Benchmark for C4H6N2OS (P212121)

### Volume
| source | value | notes |
|---|---|---|
| measured | 10.69 Å³/atom | 293 K, diffraction |
| r²SCAN+rVV10 | 9.87 Å³/atom | calculated |